compound & symmetry & case & functional & remark & result & observed \\
\hline
AlAs & - & +1% biaxial strain in the (001) plane & WC & doubtful: the result may have an error that comes from the set-up or the analysis & electron effective mass m* 0.33 m₀ & unstrained AlAs (F-43m): electron mass 0.71 m_e (density-of-states, X minimum) \\
TiO₂ & Fd-3m, no. 227 & at 3 GPa & GGA-PBE & - & electron effective mass m* 0.93 m₀ & TiO2 (anatase, I41/amd) at ambient pressure: electron mass 1 m_e (single crystal) \\
InAlZnO₄ & R3m, no. 160 & - & MACE-MPA-0+D3(BJ) (machine-learned potential) & - & volume 11.4 Å3/atom & - \\
GaAl₅PAs₅ & P3m1, no. 156 & - & SevenNet-l3i5 (machine-learned potential) & - & volume 18.4 Å3/atom & - \\
NaLaTi₂O₆ & I-42m, no. 121 & +2.4% biaxial strain in the (001) plane & GGA-PBEsol & without LO-TO splitting & highest phonon wavenumber at q = 0 (without LO–TO splitting) 804 1/cm & - \\
Nb2O5 & Pmmn & -1% uniaxial strain along [001] & GGA-PBEsol & - & lowest optical-branch frequency at the BZ center (negative for an imaginary mode) 35.64 1/cm & - \\
Mg2HfTiO6 & P4/mmm & - & DFT-LDA & - & computed bandgap energy 0.71 eV & - \\
NaMgAs & P4/nmm, no. 129 & +1.2% biaxial strain in the (001) plane & GGA-PBE & - & computed min. direct gap 0.925 eV & - \\
HfZr₂SiO₈ & I-4, no. 82 & - & GGA-PBEsol & - & a 4.940 Å; unit-cell edge length c 10.37 Å; density 6.782 g/cc; average nearest-neighbor distance 1.882 Å & - \\
NbW₂Mo₂ & Fmmm, no. 69 & +1% biaxial strain in the (100) plane & GGA-PBE & - & D(E) averaged from about 0.2 eV below to about 0.2 eV above E_F 0.495 states/eV per atom & - \\
chalcopyrite ZnSnSb₂ & - & at 1 GPa & r²SCAN & without LO-TO splitting & highest phonon wavenumber at q = 0 (without LO–TO splitting) 207 1/cm & - \\
BiFeO3 & R3m & - & GGA-PBEsol & - & density 8.889 g/cc; average nearest-neighbor distance 1.988 Å; a 5.426 Å; unit-cell edge length c 6.874 Å; average Fe-site bond length (6 nearest neighbors) 1.945 Å & BiFeO3 (R3c): density 8.37 g/cm³ \\
β-LiAl & Fd-3m & - & PET-OMat-S (machine-learned potential) & - & volume 15.9 Å3/atom & - \\
KSbS₂ & C2/c, no. 15 & - & BLYP & - & computed min. direct gap 1.708 eV & band gap 1.67 eV (polycrystal, 300 K, database entry flagged as not calculated) \\
Sn₂GeSiO₈ & Cmm2, no. 35 & -4.5% uniaxial strain along [001] & GGA-PBEsol & - & volume 10.2 Å3/atom & - \\
Zn₆GaAl₃O₁₂ & Cm, no. 8 & - & GGA-PBE & - & shortest bond length from Al to its first coordination sphere 1.782 Å; largest Al–ligand distance in the first coordination shell 2.044 Å & - \\